compound & symmetry & method & valence of the f ion in the Hubbard-I limit & energy to transfer an electron from the valence band to the f shell (Hubbard-I) [eV] \\
\hline
Sm2Bi4O9 & P21212 & the Hubbard-I limit (on PBEsol, with multiplets scaled to measurement) & 3 & 4.2 \\